First-principles data

Task: estimate the r2SCAN0 result for trigonal Hg3 Mg3 Se4 Te2 [P3m1].
Answer: computed smallest direct gap 1.222 eV

Q: What does WC give for trigonal Ga1 O3 Sn1 [P$\bar{3}$1m] (on the lattice of AlSnO3)?
A: The computed smallest direct gap is 2.132 eV.

Task: estimate the GW (G0W0 from PBEsol) result for monoclinic Ag1 O3 Se1 [P2$_{1}$/m] (on the lattice of AgTeO3).
Answer: computed smallest direct gap 1.373 eV

Task: estimate the evGW@r2SCAN result for trigonal Mg3 Nb6 O11 [P$\bar{3}$m1] (+0.75% biaxial strain in the (10-10) plane).
Answer: computed smallest direct gap 1.892 eV

Task: estimate the DFT-r2SCAN result for orthorhombic Cd1 K2 Si1 Te4 [Fmm2] (+1.5% biaxial strain in the (010) plane).
Answer: computed smallest direct gap 1.061 eV

Q: What does DFT-HSE06 give for PtSe5SF2 [P1]?
A: The computed smallest direct gap is 1.943 eV.

Task: estimate the DFT-r2SCAN result for Hf3SiO8 [I-42m].
Answer: computed smallest direct gap 5.334 eV

Q: What does DFT-PBEsol give for wurtz-stannite AgCd$_{2}$GaS$_{4}$ (-3% biaxial strain in the (001) plane)?
A: The computed smallest direct gap is 0.949 eV.
Measurements on unstrained AgCd2GaS4 (Pmn21) find a band gap of 2.28 eV (single crystal, 297 K, optical absorption edge).

Q: What does BLYP give for tetragonal Bi2 Ni1 Ru1 Ti2 [I$\bar{4}$2d] (-0.8% biaxial strain in the (001) plane)?
A: The computed smallest direct gap is 0.612 eV.

Task: estimate the DFT-HSE06 result for YLuGe2O7 [C2].
Answer: computed smallest direct gap 5.749 eV

Q: What does DFT (LDA) give for NaBiS2 [I41/amd]?
A: The computed smallest direct gap is 0.885 eV.
When NaBiS2 (alloy, Fm-3m) is measured, the band gap is 1.4 eV (nanostructure, optical absorption).

Task: estimate the DFT-HSE06 result for tetragonal Al4 In1 P1 Sb4 [I$\bar{4}$] (at 1 GPa).
Answer: computed smallest direct gap 2.092 eV, shear modulus (Hill average) 33.61 GPa, Young's modulus (Hill average) 85.77 GPa, elastic constant C11 101.9 GPa, elastic constant C12 41.40 GPa and elastic constant C13 48.10 GPa

Task: estimate the PBE0 result for tetragonal O6 Pb1 Sr1 Ti2 [P4/mmm].
Answer: computed smallest direct gap 4.144 eV

Q: What does HSEsol give for monoclinic Ge2 S7 Sc2 [C2/m]?
A: The computed smallest direct gap is 1.914 eV.

Q: What does QSGW give for orthorhombic As2 Cs1 Mg3 P1 Zn1 [Pmm2]?
A: The computed smallest direct gap is 2.159 eV and the median energy of the optical transitions is 5.173 eV.

Task: estimate the HSE03+SOC result for trigonal Co2 Ru1 Si4 W2 [P3m1].
Answer: computed smallest direct gap 1.030 eV

Task: estimate the DFT-HSE06 result for rhombohedral Al1 Bi1 H1 Rb1 [R3m].
Answer: computed smallest direct gap 1.270 eV

Q: What does DFT (LDA) give for monoclinic Al2 In1 O6 Y1 [Cm]?
A: The computed smallest direct gap is 2.725 eV.

Task: estimate the DFT-r2SCAN result for hexagonal Cd1 Se1 [P6$_{3}$/mmc].
Answer: computed smallest direct gap 0.565 eV
As measured, Cd1 Se1 (α, P63mc) has a band gap of 1.74 eV (298 K).

Q: What does DFT-HSE06 give for rhombohedral O6 Sc3 Y1 [R$\bar{3}$]?
A: The computed smallest direct gap is 5.961 eV and the median energy of the optical transitions is 10.19 eV.

Task: estimate the M11 result for trigonal Hg1 S1 Se1 Zn1 [P3m1] (-3% biaxial strain in the (10-10) plane).
Answer: computed smallest direct gap 5.573 eV

Q: What does HSE06+D3 give for SiHCl3 [P63] (at 2 GPa)?
A: The computed smallest direct gap is 7.509 eV.

Q: What does mBJ give for AgAlTe2 [I-42d] (+1.5% biaxial strain in the (100) plane)?
A: The computed smallest direct gap is 1.971 eV.
As measured, unstrained AgAlTe2 (chalcopyrite, I-42d) has a band gap of 2.27 eV (300 K).

Q: What does AM05 give for Al7P3As3Sb [Imm2]?
A: The computed smallest direct gap is 0.944 eV.